DFT results

Sr2ZnO2ClBr (I4mm); PBEsol; volume per atom 18.6 A^3/atom
HfPdNiAl (P63mc); HSE12s; DOS near E_F (about ±0.2 eV) 0.457 states/eV per atom
RbCdP (P4/nmm); r2SCAN; harmonic mean of the directional hole effective masses 0.527 m_e
CrF6 (R-3); DD-RSH-CAM; theoretical direct gap E_g,dir 5.708 eV
Na2SrSiO4 (I-42m); HISS; harmonic mean of the directional hole effective masses 3.397 m_e; Voigt–Reuss–Hill shear modulus 30.46 GPa; Hill-averaged Young's modulus 81.29 GPa; elastic tensor component C11 173.6 GPa; elastic tensor component C12 8.02 GPa; elastic tensor component C13 62.13 GPa
MgNiGa (I4mm); HSE06 (remark: without LO-TO splitting); highest phonon wavenumber at q = 0 (without LO–TO splitting) 306 1/cm
YBiO2I2 (P4mm), +3% biaxial strain in the (001) plane, other dimensions held; DD-PBE0; theoretical bandgap energy 2.69 eV
Li3BiSe3S (Cm); HSE06; theoretical bandgap energy 1.52 eV
HfWGeSi3 (P4mm); PET-OMAD-S (machine-learned potential); volume per atom 14.9 A^3/atom
AgInI4 (I-4); HSE06; theoretical direct gap E_g,dir 3.190 eV
Hf3SiC (Pm-3m); MACE-MPA-0 (machine-learned potential); volume per atom 17.3 A^3/atom
Rb2TiCl4Br2 (I4/mmm), +1.6% biaxial strain in the (001) plane; r2SCAN; theoretical direct gap E_g,dir 2.047 eV
yttrium orthoscandate (R32); r2SCAN; min. optical phonon freq. at Γ (imag. as negative) 166.6 1/cm; directionally averaged lattice thermal conductivity κ_L at 300 K 7.881 W/(m K); basal-plane (⊥ c) lattice thermal conductivity at T = 300 K 8.262 W/(m K); lattice thermal conductivity in the c direction at 300 K 7.119 W/(m K); direction-averaged lattice contribution to the thermal conductivity at 300 K with every element isotopically pure 7.882 W/(m K); vs measured: YScO3 (cubic sesquioxide, Ia-3): thermal conductivity 4.1 W/(m K) (single crystal, undoped)
TiGeO4 (I-4m2); rigid-ion Morse (force field); volume per atom 10.8 A^3/atom
BaSrZnSi (R3m); vdW-DF3-opt2; DOS near E_F (about ±0.2 eV) 0.532 states/eV per atom; average band velocity magnitude at E_F 2.645 10⁵ m/s
TiMoSi2 (Immm); OFR2; theoretical bandgap energy 0.00 eV
ordered Ta1.5Nb1.5C2 (Amm2); HSE06; theoretical bandgap energy 0.00 eV
HfZrPtSe6 (P3m1); r2SCAN+D3(BJ); volume per atom 24.0 A^3/atom
bismuth orthoniobate (Cmc21), +1.5% uniaxial strain along [010]; PBEsol; E(ε) − E(0) 0.926 meV/atom; axial stress under uniaxial loading (tensile positive) 1.397 GPa
C54 titanium disilicide, +2.4% uniaxial strain along [100]; r2SCAN; DOS near E_F (about ±0.2 eV) 0.340 states/eV per atom; E(ε) − E(0) 7.589 meV/atom; axial stress under uniaxial loading (tensile positive) 6.885 GPa
YIr (P63/mmc), on the lattice of LaIr; HSE06; average band velocity magnitude at E_F 3.380 10⁵ m/s
SrMg3Ag2 (P6/mmm); PET-OMat-S (machine-learned potential); elastic tensor component C44 21.81 GPa; polycrystalline Poisson's ratio ν (Hill average) 0.304; longitudinal sound velocity v_l (polycrystalline) 3.853 km s⁻¹; speed of sound (shear waves, polycrystal) 2.046 km s⁻¹; Debye temperature Θ_D from the average sound velocity 233.8 K
ordered Ga0.5Al1.5BAs3 (P3m1); PBEsol (remark: without LO-TO splitting); highest phonon wavenumber at q = 0 (without LO–TO splitting) 651 1/cm
Ga3GeCN3 (Pm); r2SCAN+D3(BJ)-ATM; min. optical phonon freq. at Γ (imag. as negative) 143.1 1/cm; orientationally averaged electronic relative permittivity ε_r,∞ 5.892; direction-averaged n(0) 2.427
GeSiN2O (Cm), +1.5% biaxial strain in the (001) plane, other dimensions held; LDA; theoretical bandgap energy 3.50 eV
CaYRh2 (Fm-3m); HSE12s+SOC; theoretical bandgap energy 0.00 eV
Mg2CdO3 (P-3m1), at 2 GPa; evGW0@PBEsol; theoretical direct gap E_g,dir 4.115 eV
Cd5Cu (P4/mmm); PET-OMAD-S (machine-learned potential) (remark: without LO-TO splitting); highest phonon wavenumber at q = 0 (without LO–TO splitting) 162 1/cm
ordered Cd0.8Hg0.2Te (Imm2); PET-MAD-S 1.6 (machine-learned potential); bulk modulus B 37 GPa
BaMg3La2 (P4/mmm), -4.5% uniaxial strain along [110]; HSE06; volume per atom 33.9 A^3/atom
ordered Cd0.4Hg0.2Mg0.4S (R3m); GAM; CBM effective mass 0.19 m_e
RuB2-type osmium diboride, -2% biaxial strain in the (001) plane; r2SCAN; a 2.817 Å; lattice parameter b 4.590 Å; unit-cell edge length c 4.109 Å; mass density 13.24 g/cm^3; ⟨d_NN⟩ 1.900 Å; smallest first-neighbour distance of osmium 2.168 Å; vs measured: OsB2 (orthorhombic, Pmmn): a = 4.685, b = 2.873, c = 4.077 Å (powder XRD, on the paper's own axes); unstrained OsB2 (orthorhombic, Pmmn): density 12.83 g/cm³ (theoretical density)